Simulation summary

When monoclinic PdNi3 (P2_1/m) is calculated with MEAM (force field), the compression modulus is 187 GPa.
When orthorhombic Ga2AlAsSb2 (Cmc2_1) is calculated with PET-OMat-S+D3(BJ) (machine-learned potential), the compression modulus is 55 GPa.
We ran PBE+D3 on periclase (MgO) and found that its compression modulus is 152 GPa. Experiment gives it a bulk modulus of 162.8 GPa (rock salt, single crystal, 300 K, Brillouin light scattering with XRD).
We ran PET-OMAD-S+D3(BJ) (machine-learned potential) on monoclinic ordered SnS0.6Se1.4 (Cm) and found that its compression modulus is 42 GPa.